Calculated properties

## HgZn7S7Se (space group P3m1, No. 156)
r2SCAN results
hole mass (harmonic mean over directions): 0.418 m_e

## Mg2ZnO3 (space group Immm, No. 71), +3.6% shear strain between [010] and [100]
PBEsol results
lowest optical phonon at the zone centre (negative if imaginary): 158.4 cm⁻¹
mean lattice thermal conductivity at 300 K: 15.50 W/(m K)
mean lattice thermal conductivity at 300 K with a single isotope of each element: 15.88 W/(m K)

## Nb6RuSn (space group Pm-3, No. 200)
optB88-vdW results
formation energy: -0.13 eV/atom

## Ti2Ir3Al (space group P4/mmm, No. 123)
PET-OMat-S (machine-learned potential) results
lowest optical phonon at the zone centre (negative if imaginary): 56.54 cm⁻¹

## BaSi2 (space group P6/mmm, No. 191)
RPA@r²SCAN results
remark: doubtful: it includes the strain energy of another functional's geometry
energy relative to the P-3m1 structure: 42.05 meV/atom

## ordered Sr0.5Ca0.5O (space group P4/mmm, No. 123)
r2SCAN results
remark: without LO-TO splitting
highest zone-center phonon: 387 cm-1

## MgGa2SiP4 (space group I-42m, No. 121)
r2SCAN results
long-wavelength refractive index (mean over directions): 2.951

## rock-salt LaP (space group Fm-3m)
HSE06 results
calculated band gap: 0.17 eV

## Sc2InAlN4 (space group P4mm, No. 99)
MACE-MPA-0 (machine-learned potential) results
lowest optical phonon at the zone centre (negative if imaginary): -191.9 cm⁻¹

## ZrV4W (space group F-43m, No. 216)
r2SCAN results
remark: without LO-TO splitting
highest zone-center phonon: 337 cm-1

## PbSnO3 (space group C2/m, No. 12)
rVV10 results
remark: without LO-TO splitting
highest zone-center phonon: 591 cm-1

## chalcopyrite AgGaS2 (space group I-42d), -1.5% biaxial strain in the (110) plane
HSE06 results
remark: without LO-TO splitting
highest zone-center phonon: 371 cm-1
experiment: unstrained AgGaS2 (I-42d): highest zone-centre phonon 368.3 cm⁻¹ (E(TO) mode)

## KLi2F3 (space group Immm, No. 71)
AM05 results
volume: 11.8 Å³/atom

## AgZn2AlSeS3 (space group Cm)
PBEsol results
mean electronic relative permittivity: 6.506
long-wavelength refractive index (mean over directions): 2.551

## ScGe2SbS5 (space group Cm, No. 8)
LDA results
remark: doubtful: it includes the strain energy of another functional's geometry
formation energy: -0.76 eV/atom

## MgSbSe2I (space group C2/m), +1.6% uniaxial strain along [100]
r2SCAN results
energy relative to the unstrained cell: 0.863 meV/atom
uniaxial stress, positive in tension: 0.596 GPa

## kagome FeGe
HSEsol results
magnetic moment: 1.30 μB/atom
experiment: FeGe (B20, P213): saturation moment per atom 0.5 μB (bulk, field-saturated helimagnet)

## MoNi2 (space group Cmcm, No. 63)
r2SCAN results
volume: 12.0 Å³/atom

## Sr3HgF8 (space group Pm-3m, No. 221)
PET-OMAD-S (machine-learned potential) results
bulk modulus: 79 GPa

## InGa5B2Sb8 (space group R3m)
MS-PBEl results
calculated band gap: 0.00 eV

## K5H4I (space group Immm)
PET-MAD-S 1.6+D3(BJ) (machine-learned potential) results
lowest optical phonon at the zone centre (negative if imaginary): -40.60 cm⁻¹

## SnSi6C (space group Pm), -2.25% biaxial strain in the (100) plane
PET-OMat-S (machine-learned potential) results
lowest optical phonon at the zone centre (negative if imaginary): 62.04 cm⁻¹

## CaInVF6 (space group P312)
HSE06 results
formation energy: -3.21 eV/atom

## Au2SnSSe2 (space group Cmc2_1, No. 36)
PBEsol results
volume: 28.8 Å³/atom